Compound, Space group, System, measured, Method, Remark, Result
monoclinic NbK3O4, P2/c, gap: G0W0, -, "derived from the Bethe-Salpeter equation (on r2SCAN's bands, from G0W0's gap), with any spin-orbit correction", -, lowest bright exciton energy (incl. any SOC shift) 4.54 eV
orthorhombic NaK2SbSeS3, Cmc21, -, -, r2SCAN+rVV10, without LO-TO splitting, highest-frequency Γ mode without LO–TO splitting 375 cm^-1
tetragonal Ni4YLaAs4, P4/mmm, -, -, r²SCAN, -, net spin moment 0.00 μB/atom
HgTc2O8, P-3, -, -, derived from G0W0 from r2SCAN, -, calculated minimum direct G0W0 band gap without excitonic effects 4.50 eV
monoclinic La4SbO3SeF, P2, -, -, r²SCAN, -, ΔEf -3.22 eV/atom
AgAlGe2As4, I-4, -, -, HSE, -, calculated E_gap 0.59 eV
beta-CdP2, P43212, -, volume 23.04 Å³/atom (diffraction), r²SCAN, -, cell volume per atom 23.4 A^3/atom
cubic SiOS, I-43m, -, -, "r2SCAN, quasi-harmonic to first order", -, mean linear thermal expansion coefficient at 300 K from r2SCAN 6.2 10⁻⁶/K; r2SCAN average linear TEC in the range 300–1000 K 7.6 10⁻⁶/K; average Grüneisen parameter at 300 K (r2SCAN) 0.19; (∂P/∂T)_V at 300 K (r2SCAN) 0.22 MPa/K